Calculated properties

LaNiGa [Pnma] was studied in r²SCAN, where its formation energy equals -0.57 eV atom⁻¹.

Within r²SCAN, orthorhombic BaCu₄Al [#65] is found to have a formation energy of -0.04 eV atom⁻¹.

Within r²SCAN, LiPt14TcO16 [P-1] is found to have a formation energy of -0.56 eV atom⁻¹.

Within r²SCAN, hexagonal lanthana [#186] is found to have a formation energy of -3.65 eV atom⁻¹. Experiment gives La2O3 (P-3m1) a formation enthalpy of -1793 kJ/mol (298 K, combustion calorimetry).